Computed values

formula  space group  case  method  remark  result  measured
Zr$_{3}$RuZn$_{2}$  P4/mmm, tetragonal  -  DFT (PBEsol)  doubtful: the average over energy may be far from the value at the Fermi level itself, and can even change the other way  density of states within about 0.4 eV of the Fermi level 0.545 states/eV per atom  -
AgAu$_{5}$In$_{4}$Sb$_{4}$  P-1, triclinic  +1.5% biaxial strain in the (100) plane, other dimensions held  mBEEF  -  density of states within about 0.4 eV of the Fermi level 0.385 states/eV per atom  -
FePd$_{4}$Zn  P4/mmm, tetragonal  +1.2% shear strain between [110] and [001]  DFT (r2SCAN)  not the ground state  density of states within about 0.4 eV of the Fermi level 0.522 states/eV per atom; largest spin moment on one atom 3.386 μB  -
MnN  I4/mmm  -1% biaxial strain in the (100) plane  DFT-LDA  -  density of states within about 0.4 eV of the Fermi level 0.772 states/eV per atom; largest spin moment on one atom 2.562 μB  unstrained MnN (theta-MnN, tetragonally distorted NaCl type, I4/mmm): ordered moment = 3.3 μB (for Mn, 300 K, neutron powder diffraction)
TiMoSi$_{6}$C$_{8}$  R3m, rhombohedral  at 5 GPa  GFN1-xTB (tight binding)  -  density of states within about 0.4 eV of the Fermi level 0.377 states/eV per atom  -
Zr2NbMoS8  Imm2  -  DFT-LDA  -  density of states within about 0.4 eV of the Fermi level 0.366 states/eV per atom  -
In3AlSb4  C2/c  -  DFT (r2SCAN)  -  density of states within about 0.4 eV of the Fermi level 0.498 states/eV per atom  -
Ti5Al4  P63/mcm  on the lattice of Zr5Al4  hybrid DFT (HSE06)  -  density of states within about 0.4 eV of the Fermi level 0.633 states/eV per atom; spin polarisation near the Fermi level -6.53 %; largest spin moment on one atom 1.063 μB  -
CoPt$_{2}$Ni$_{3}$Si$_{6}$  P4mm, tetragonal  +1% uniaxial strain along [110]  DFT (PBEsol)  -  density of states within about 0.4 eV of the Fermi level 0.301 states/eV per atom; energy relative to the unstrained cell 1.088 meV/atom; uniaxial stress, positive in tension 2.848 GPa  -
SrFeN$_{2}$  Cmce, orthorhombic  +2.25% biaxial strain in the (100) plane  mBEEF  -  density of states within about 0.4 eV of the Fermi level 0.589 states/eV per atom  -
Mn$_{3}$PtPdNi$_{7}$  Pmmm, orthorhombic  at 3 GPa  WC  -  density of states within about 0.4 eV of the Fermi level 1.072 states/eV per atom; spin polarisation near the Fermi level 7.30 %; largest spin moment on one atom 3.221 μB  -
SnC$_{9}$Si$_{2}$  P-4m2, tetragonal  +3.6% uniaxial strain along [110], other dimensions held  AM05  -  density of states within about 0.4 eV of the Fermi level 0.046 states/eV per atom  -
Sr$_{3}$MnN$_{3}$  P6$_{3}$/m, hexagonal  no spin  vdW-DF-cx  -  density of states within about 0.4 eV of the Fermi level 0.687 states/eV per atom  -
MgMnSe$_{2}$  P4/mmm, tetragonal  at 2.5 GPa  DFT (r2SCAN)  not the ground state  density of states within about 0.4 eV of the Fermi level 0.044 states/eV per atom; spin polarisation near the Fermi level 30.52 %; largest spin moment on one atom 4.596 μB; orbital moment of the most magnetic element 0.005 μB  -
Fe$_{2}$ZnAl  I4/mmm, tetragonal  spins ferromagnetic  HSE12  -  density of states within about 0.4 eV of the Fermi level 0.263 states/eV per atom; spin polarisation near the Fermi level -16.21 %; largest spin moment on one atom 3.021 μB  -
TaWS$_{3}$Se  P3m1, trigonal  -  HSE06+D3(BJ)  -  density of states within about 0.4 eV of the Fermi level 0.280 states/eV per atom  -
Ga5AlN3As3  P3m1  -  DFT (r2SCAN)  -  density of states within about 0.4 eV of the Fermi level 0.062 states/eV per atom  -
CaPtSn  P2$_{1}$3, cubic  on the lattice of SrPtSn  DFT (r2SCAN)  -  density of states within about 0.4 eV of the Fermi level 0.461 states/eV per atom  -
PuGe$_{3}$  P4/mmm, tetragonal  -  DFT (PBEsol)  -  density of states within about 0.4 eV of the Fermi level 1.191 states/eV per atom; largest spin moment on one atom 4.556 μB  -
FeAg$_{12}$In$_{3}$  P4/mmm, tetragonal  -  hybrid DFT (HSE06)  -  density of states within about 0.4 eV of the Fermi level 0.283 states/eV per atom; spin polarisation near the Fermi level -8.39 %; largest spin moment on one atom 3.211 μB  -
Fe$_{2}$Pd$_{7}$  Fmmm, orthorhombic  spins alternating (010) planes  DFT (PBEsol)  -  density of states within about 0.4 eV of the Fermi level 0.958 states/eV per atom; largest spin moment on one atom 3.151 μB; energy relative to the ferromagnetic start 46.86 meV per Fe atom  -
TiNb$_{3}$SSe$_{7}$  Pm, monoclinic  -  r2SCAN+D3(BJ)  doubtful: a missing or small moment may come from starting with too little spin, or none  density of states within about 0.4 eV of the Fermi level 0.514 states/eV per atom; spin polarisation near the Fermi level 17.85 %; largest spin moment on one atom 0.469 μB  -
In5Ga3Sb8  C2/m  -  r2SCAN+rVV10  -  density of states within about 0.4 eV of the Fermi level 0.555 states/eV per atom  -
SnTiPtSe$_{6}$  P-31m, trigonal  -  rev-vdW-DF2  -  density of states within about 0.4 eV of the Fermi level 0.338 states/eV per atom; energy relative to the P312 order -51.95 meV/atom  -
Sc$_{2}$GeSe  Pmmm, orthorhombic  -  DFT (r2SCAN)  -  density of states within about 0.4 eV of the Fermi level 0.241 states/eV per atom; energy relative to the Pmmn order 7.794 meV/atom  -
NbW3S4Te4  Pm  -  r2SCAN+D3(BJ)  -  density of states within about 0.4 eV of the Fermi level 0.290 states/eV per atom  -
Y6Ir4AgAu  I4/mmm  -  GAM  -  density of states within about 0.4 eV of the Fermi level 0.650 states/eV per atom  -
BaTa$_{4}$C$_{6}$  P4/mmm, tetragonal  -1% uniaxial strain along [110]  SG4  -  density of states within about 0.4 eV of the Fermi level 0.552 states/eV per atom; energy relative to the unstrained cell 0.455 meV/atom; uniaxial stress, positive in tension -0.869 GPa  -
VZnHgGa  Pmmm, orthorhombic  -  DFT (PBEsol)  -  density of states within about 0.4 eV of the Fermi level 0.630 states/eV per atom  -
NiFe$_{8}$Pt$_{3}$  P2/m, monoclinic  -  hybrid DFT (HSE06)  -  density of states within about 0.4 eV of the Fermi level 0.278 states/eV per atom; spin polarisation near the Fermi level -36.31 %; largest spin moment on one atom 3.436 μB  -
TaWSSe$_{3}$  P-3m1, trigonal  -  DFT-LDA  -  density of states within about 0.4 eV of the Fermi level 0.350 states/eV per atom  -
ordered Ta$_{2.5}$Nb$_{2.5}$Mn  Pmmm, orthorhombic  -  DFT (r2SCAN)  -  density of states within about 0.4 eV of the Fermi level 0.985 states/eV per atom  -